Computed values

We ran r2SCAN on CsCl-type PbS and found that its average volume per atom is 24.1 Å3/atom. When PbS (Fm-3m) is measured, the volume is 25.98 Å³/atom (200 K, diffraction).

When BaAu2AlSn [P4/nmm] (at 0.5 GPa) is calculated with TM, the density of states within about 0.2 eV of the Fermi energy is 0.568 states/eV per atom.

We ran PBEsol on YIn3AlN5 [Imm2] and found that its K0 is 140 GPa.

When monoclinic WMo₂S₃Se₃ [Cm] is calculated with r²SCAN+D3(BJ), the hole effective mass (harmonic mean over directions) is 0.788 mₑ.

We ran r2SCAN on Sr2NiTeO6 [I4/m] (remark: not the ground state) and found that its average volume per atom is 12.4 Å3/atom. In the lab, Sr2NiTeO6 (C2/m) shows a volume of 12.33 Å³/atom (diffraction).

When cubic Ta₆PdGa [Pm3̄] is calculated with LAK, the density of states within about 0.2 eV of the Fermi energy is 1.263 states/eV per atom.

We ran r²SCAN+SOC on a free-standing 2D crystal of Sn₂GeSe₆ (ε_biax = +1% in plane) and found that its calculated smallest direct gap is 0.727 eV.

We ran PBEsol+D3(BJ) on Li3AgI4 [Pc] and found that its hole effective mass (harmonic mean over directions) is 0.942 mₑ.